- NbSe2 (space group P63mc), -0.5% uniaxial strain along [11-20]: r²SCAN+D3(BJ) atomic volume 21.8 Å^3/atom; vs observed: unstrained NbSe2 (P-6m2): volume = 22.24 Å³/atom (diffraction)
- Tl4SeS (space group R-3m): DFT (PBEsol) atomic volume 30.2 Å^3/atom
- wurtzite ZnTe (space group P6_3mc): PET-OMat-S+D3(BJ) (machine-learned potential) atomic volume 28.2 Å^3/atom; vs observed: volume = 27.59 Å³/atom (diffraction)
- CBr3F3Si (space group C2/m): r²SCAN+D3(BJ) atomic volume 23.7 Å^3/atom
- MnCu5Sb (space group P4/mmm): MACE-MPA-0 (machine-learned potential) atomic volume 15.0 Å^3/atom
- B5N4Sb (space group Imm2): GFN1-xTB (tight binding) atomic volume 7.9 Å^3/atom
- MgTaCo4Ga2 (space group P4/mmm), +2.25% uniaxial strain along [110]: DFT (PBEsol) atomic volume 12.3 Å^3/atom
- Al2CuAgO4 (space group P-6m2): r2SCAN meta-GGA atomic volume 10.5 Å^3/atom
- Ta2CoNiSi2 (space group R-3m): r²SCAN+rVV10 atomic volume 15.1 Å^3/atom
- L11 PtCu (space group R-3m): DFT (PBEsol) atomic volume 13.4 Å^3/atom
- SrPdFeAl5 (space group Imm2): DFT (PBEsol) atomic volume 18.0 Å^3/atom
- SiSe2 (space group P2_1/c), -3% uniaxial strain along [010]: r2SCAN meta-GGA atomic volume 26.5 Å^3/atom; vs observed: unstrained SiSe2 (Ibam): volume = 28.25 Å³/atom (diffraction)
- SrGd2NiO5 (space group Immm): rigid-ion Morse (force field) atomic volume 14.1 Å^3/atom
- C6H4BrNO (space group P2_1), at 2 GPa: r²SCAN+D4 atomic volume 10.4 Å^3/atom; vs observed: C6H4BrNO (P21) at ambient pressure: volume = 11.84 Å³/atom (100 K, diffraction)
- Ti4PAsSb2 (space group P2/m): PET-OMAD-S (machine-learned potential) atomic volume 18.3 Å^3/atom
- Sc2FeAlC (space group P4/mmm), at 9 GPa: r2SCAN meta-GGA atomic volume 14.1 Å^3/atom